Experimentally, TiPdGe (P-62m) has a volume of 15.52 Å³/atom (293 K, diffraction). At the r2SCAN meta-GGA level, TiPdGe (P-62m) shows an atomic volume of 15.5 A^3/atom.
According to MS-PBEl, TiRu2Ge (Fm-3m) has an atomic volume of 13.8 A^3/atom.
According to DFT-LDA, PbCdAg$_{2}$S$_{2}$Se$_{2}$ (Fmm2) has an atomic volume of 25.5 A^3/atom.
According to HSE06 hybrid DFT, Ni$_{3}$MoNb$_{2}$Ti$_{6}$ (Cmmm) has an atomic volume of 15.1 A^3/atom.
According to HSE06 hybrid DFT, GaLa$_{2}$MgN (P4/mmm) has an atomic volume of 22.7 A^3/atom.
According to SOGGA11, Ag$_{2}$RhIrCa$_{4}$N$_{2}$ (I4/mmm) has an atomic volume of 20.2 A^3/atom.
At the r2SCAN meta-GGA level, CuPt2NiAl4 (Cmmm) shows an atomic volume of 13.4 A^3/atom.
According to r2SCAN meta-GGA, YGe3 (Cmcm) (+0.8% biaxial strain in the (010) plane) has an atomic volume of 20.9 A^3/atom.